{"formula": "distorted rutile MoO2", "xc": "DFT-PBE", "cell volume per atom [Å3/atom]": 11.2, "expt.": "volume = 10.96 Å³/atom (diffraction)"}
{"formula": "TiFe", "sg": "Pm-3m, #221", "xc": "PBE+D3", "cell volume per atom [Å3/atom]": 12.4, "expt.": "volume = 13.18 Å³/atom (diffraction)"}
{"formula": "NbNi3", "sg": "Pmmn, #59", "xc": "rVV10", "cell volume per atom [Å3/atom]": 12.6, "expt.": "volume = 12.44 Å³/atom (diffraction)"}
{"formula": "Hg3AsS4Br", "sg": "P63mc, #186", "xc": "BLYP", "remark": "it relaxed far from the starting structure", "cell volume per atom [Å3/atom]": 56.5}
{"formula": "argyrodite Ag8GeS6", "xc": "optB86b-vdW", "remark": "it relaxed far from the starting structure", "cell volume per atom [Å3/atom]": 19.8, "expt.": "volume = 19.99 Å³/atom (diffraction)"}
{"formula": "Eu3Sb4S9", "sg": "Pnma, #62", "xc": "PBE0", "cell volume per atom [Å3/atom]": 25.0, "expt.": "volume = 24.77 Å³/atom (diffraction)"}
{"formula": "inverse spinel NiFe2O4", "sg": "Imma, #74", "xc": "PBE+D3", "remark": "D3 may have made this false", "cell volume per atom [Å3/atom]": 10.2}
{"formula": "Cs2CrO4", "sg": "Pnma", "xc": "DFT (LDA)", "cell volume per atom [Å3/atom]": 19.2, "expt.": "volume = 20.71 Å³/atom (diffraction)"}
{"formula": "LiSn2As2", "sg": "R-3m", "xc": "optB88-vdW", "cell volume per atom [Å3/atom]": 24.1}
{"formula": "MgS", "sg": "F-43m, #216", "xc": "vdW-DF2", "cell volume per atom [Å3/atom]": 23.6, "expt.": "MgS (Fm-3m): volume = 17.61 Å³/atom (diffraction)"}
{"formula": "Ag2GeS3", "sg": "Cmc21", "xc": "RPBE", "cell volume per atom [Å3/atom]": 24.2, "expt.": "volume = 22.06 Å³/atom (diffraction)"}
{"formula": "CsInCl3", "sg": "I4/m, #87", "xc": "DFT-PBE", "cell volume per atom [Å3/atom]": 34.0}
{"formula": "Cs2SO4", "sg": "Pnma, #62", "xc": "DFT-HSE06", "cell volume per atom [Å3/atom]": 20.8, "expt.": "volume = 20.13 Å³/atom (diffraction)"}
{"formula": "ceria (CeO2)", "xc": "PBE+D3", "cell volume per atom [Å3/atom]": 13.4, "expt.": "volume = 13.18 Å³/atom (298 K, diffraction)"}
{"formula": "BaHgS2", "sg": "Pmc21, #26", "xc": "DFT-PBEsol", "cell volume per atom [Å3/atom]": 27.1, "expt.": "volume = 27.86 Å³/atom (296 K, diffraction)"}
{"formula": "scacchite (MnCl2)", "sg": "R-3m, #166", "xc": "RPBE", "cell volume per atom [Å3/atom]": 29.8}
{"formula": "ErFeO3 orthoferrite", "xc": "PBE+U", "cell volume per atom [Å3/atom]": 11.4, "expt.": "volume = 11.15 Å³/atom (diffraction)"}
{"formula": "rutile CrO2", "sg": "P42/mnm, #136", "xc": "rVV10", "cell volume per atom [Å3/atom]": 9.7, "expt.": "volume = 9.50 Å³/atom (diffraction)"}
{"formula": "OsAl2", "sg": "I4/mmm, #139", "xc": "rev-vdW-DF2", "cell volume per atom [Å3/atom]": 13.9}
{"formula": "MnB4", "sg": "P21/c, #14", "xc": "AM05", "cell volume per atom [Å3/atom]": 7.0, "expt.": "MnB4 (C2/m): volume = 7.33 Å³/atom (diffraction)"}
{"formula": "cubic Laves phase LaRh2", "xc": "DFT-HSE06", "cell volume per atom [Å3/atom]": 18.4, "expt.": "volume = 18.63 Å³/atom (diffraction)"}
{"formula": "La3CuGeSe7", "sg": "P63", "xc": "rVV10", "cell volume per atom [Å3/atom]": 26.6, "expt.": "volume = 25.46 Å³/atom (diffraction)"}
{"formula": "AuCu3-type YbIn3", "xc": "B3LYP", "cell volume per atom [Å3/atom]": 27.6, "expt.": "volume = 24.60 Å³/atom (diffraction)"}
{"formula": "Na2MoO4", "sg": "Fd-3m", "xc": "DFT-PBE", "cell volume per atom [Å3/atom]": 14.0, "expt.": "volume = 13.50 Å³/atom (298 K, diffraction)"}
{"formula": "double perovskite Ba2MgWO6", "sg": "Fm-3m, #225", "xc": "DFT (LDA)", "cell volume per atom [Å3/atom]": 12.7, "expt.": "volume = 13.32 Å³/atom (diffraction)"}
{"formula": "AlB2-type ZrB2", "sg": "P6/mmm, #191", "xc": "optB86b-vdW", "cell volume per atom [Å3/atom]": 10.2, "expt.": "volume = 10.18 Å³/atom (diffraction)"}
{"formula": "matlockite-type BaClF", "xc": "HSE06+D3", "cell volume per atom [Å3/atom]": 22.6, "expt.": "volume = 23.25 Å³/atom (diffraction)"}
{"formula": "K2WO4", "sg": "C2/m, #12", "xc": "MS2", "cell volume per atom [Å3/atom]": 18.4, "expt.": "volume = 18.36 Å³/atom (diffraction)"}
{"formula": "LaAuSb2", "sg": "P4/nmm, #129", "xc": "LAK", "cell volume per atom [Å3/atom]": 28.1, "expt.": "volume = 25.66 Å³/atom (diffraction)"}
{"formula": "CsLu7S11", "sg": "Cmce, #64", "xc": "vdW-DF3-opt2", "cell volume per atom [Å3/atom]": 24.7, "expt.": "volume = 25.13 Å³/atom (293 K, diffraction)"}
{"formula": "Ti4O7", "sg": "P-1", "xc": "PBE+D3", "cell volume per atom [Å3/atom]": 10.5, "expt.": "volume = 10.60 Å³/atom (diffraction)"}
{"formula": "hexagonal TiB2", "xc": "BLYP", "cell volume per atom [Å3/atom]": 8.8, "expt.": "volume = 8.59 Å³/atom (diffraction)"}